Computed values

Formula  Space group  Case  observed  Method  Remark  Result
BN  P-6m2, No. 187  atomically thin sheet, 1-layer  -  r2SCAN+rVV10  -  ionization potential (IP) 6.0 eV
Ta3VSi4  Pmm2, No. 25  W incorporated on the Ta sublattice (W_{Ta}) (site 2 of 3), dopant: W, 16.7%  -  r2SCAN meta-GGA  -  electronic DOS in a window of about ±0.4 eV centered on the Fermi energy 0.427 states/eV per atom
Al2GaInO6  Cm, No. 8  -  -  MACE-MPA-0 (machine-learned potential)  doubtful: it relaxed to a cell whose proportions differ from the given one's by over 8%  heat of formation -2.4 eV/atom
VAuZn2  P4/mmm  -  -  PW91  -  theoretical bandgap energy 0.0 eV
ZnScInO4  R3m, No. 160  (11-20) facet, 6.8 Å slab  -  DFT (PBE)  -  electron affinity χ 3.4 eV
NbMoS4  P-6m2, No. 187  neutral Mo self-interstitial (Mo_{i}), periodic cell with 24 atoms  -  PBE+D3(BJ)  -  largest displacement of a host atom 2.995 Å
ordered Zr0.5Ti0.5Si2  F222, No. 22  (1 1 0) facet, 8.6 Å slab  -  DFT (PBE)  -  mean nearest-neighbour distance 2.543 Å; height difference between the highest and lowest nuclei in the film 7.719 Å; minimum interatomic distance 2.450 Å
rock-salt ScN  Fm-3m  (001) surface, 9.0 Å film  -  DFT (PBE)  -  surface energy per unit area 1.2 J/m^2
ZnLiPTe3Se  P1, No. 1  -  -  optB86b-vdW  doubtful: it includes the strain energy of another functional's geometry  heat of formation -0.3 eV/atom
Sn2Cd2AsP3  C2, No. 5  -  -  DFT-LDA  -  volume 25 Å^3/atom
C54 TiSi2  Fddd, No. 70  (0 1 0) facet, 6.1 Å slab  -  PET-OMat-S (machine-learned potential)  -  surface energy per unit area 1.8 J/m^2
SnNiCu2Se4  I-4, No. 82  Ga incorporated on the Sn sublattice (Ga_{Sn}), on 1 of 4 sublattice sites  -  PET-OMat-S (machine-learned potential)  -  substitution energy -0.4 eV
CdTe  -  thin film exposing the (110) face, about 9 Å thick, with selenium in place of the outermost tellurium  -  PBEsol+D3(BJ)  -  ionization potential (IP) 5.5 eV
Mn2NiAu  P4/mmm  (110) surface, 4.2 Å film  -  DFT (PBE)  -  electronic DOS in a window of about ±0.2 eV centered on the Fermi energy 0.562 states/eV per atom; maximum local spin moment 3.929 μB
AsI3  R-3  -  -  DFT-LDA  -  elastic stiffness c33 44.89 GPa; elastic stiffness c44 14.15 GPa; Poisson's ratio (Voigt–Reuss–Hill average) 0.274
Bi-I  -  (10-11) facet, 15.1 Å slab  -  r2SCAN+D3(BJ)-ATM  doubtful  electronic DOS in a window of about ±0.2 eV centered on the Fermi energy 0.197 states/eV per atom
TaWN2  P-6m2  (11-20) surface, 8.7 Å film  -  DFT (PBEsol)  -  workfunction 4.5 eV
C15 Zn2Hf  -  -  a = 7.32 Å (experimental value quoted from Drašner and Blažina)  DFT (PBEsol)  -  cell length a 7.226 Å
TaHf6C7  C2/m, No. 12  -  -  DFT (PBE)  -  cell length a 10.84 Å; b lattice parameter 3.267 Å; unit-cell parameter c 9.793 Å; angle β between the conventional lattice vectors a and c 95.75 °
TiCuAl4  P4/nmm  Ta substituting for Ti, 1 in 4  -  DFT-LDA  doubtful: it includes the strain energy of another functional's geometry  substitution energy 0.6 eV
RuScSr2O6  R-3, No. 148  -  -  PW91  -  magnetic moment 0.3 Bohr magnetons per atom
ZrHfS2Se2  P2/m, No. 10  atomically thin sheet, 1-layer  -  DFT-LDA  -  mh* (harmonic average over directions) 0.177 m₀
ordered GaSe0.75S0.25  Imm2, No. 44  neutral Se self-interstitial (Se_{i}), periodic cell with 32 atoms  -  PBE+D3(BJ)  doubtful: the cells may differ in a second way, such as a distortion that only some of them made, so their differences needn't come from the stated change  largest displacement of a host atom 1.243 Å
diamond-cubic Ge  Fd-3m  -  bulk modulus 75 GPa (diamond, 300 K)  r2SCAN meta-GGA  -  bulk modulus B0 73 GPa
zinc-blende SiGe  F-43m  -  -  PBE0@PBE  -  theoretical smallest valence-to-conduction band gap at the same k-point 2.715 eV
GaAlNP  P3m1  -  -  PET-OMat-S (machine-learned potential)  -  volume 15 Å^3/atom
β-Ga2O3  C2/m, No. 12  -  -  r2SCAN meta-GGA  -  minimum interatomic distance 1.839 Å
bcc Mo  -  (1 1 0) facet, 11.2 Å slab  bulk Mo (Im-3m): band gap 0 eV (a metal, no gap)  DFT (PBE)  -  theoretical bandgap energy 0.0 eV
Ga3NPAs  P3m1, No. 156  -  -  DFT (PBE)  -  bulk modulus B0 82 GPa
CuO  P42/mmc, No. 131  neutral O vacancy (V_{O}), in the oxygen-rich limit, using a cell of 32 atoms  -  MACE-MPA-0 (machine-learned potential)  -  ΔEf 2.1 eV
RbPb2PBr2  P-6m2  Se substituting for Br, 25% Se  -  rSCAN  doubtful  total spin magnetic moment of the cell 0.184 μB; maximum local spin moment 0.037 μB
ZrSi  -  thin film exposing the (010) face, about 10 Å thick, with platinum in place of the outermost zirconium  -  DFT (PBE)  -  workfunction 5.0 eV